{"formula": "6H-SiC", "sg": "P63mc", "case": "biaxial ε_∥ = +3%, (11-20) plane", "xc": "r2SCAN meta-GGA", "volume [Å³/atom]": 10.9, "experimental value": "unstrained SiC (6-layer polytype, P63mc): volume = 10.36 Å³/atom (diffraction)"}